How well do first-principles methods describe Ce2Ni7-type La2Ni7?

Formation energy
- calculated, r2SCAN meta-GGA: -0.257 eV/atom
- experiment: -216 kJ/mol, or -0.249 eV/atom (formation enthalpy)

Net moment
- calculated, r2SCAN meta-GGA: 0.149 μB/atom
- experiment: 0.08556 μB (saturation moment per atom, in a saturating field, 4.2 K, magnetisation extrapolated from high field)

Density
- calculated, r2SCAN meta-GGA: 8.66 g/cm³
- experiment: 8.345 g/cm³ (Ce2Ni7 type, single crystal, 293 K, X-ray density, single-crystal X-ray diffraction)
- experiment: 8.36 g/cm³ (Ce2Ni7 type, X-ray density, X-ray powder diffraction)

Debye temperature
- calculated, r2SCAN meta-GGA: 320 K
- experiment: 280 K (hexagonal Ce2Ni7 type, single crystal, calorimetric, relaxation calorimetry)

Volume
- calculated, r2SCAN meta-GGA: 14.66 Å³/atom
- experiment: 15.12 Å³/atom (diffraction)
- experiment: 15.21 Å³/atom (diffraction)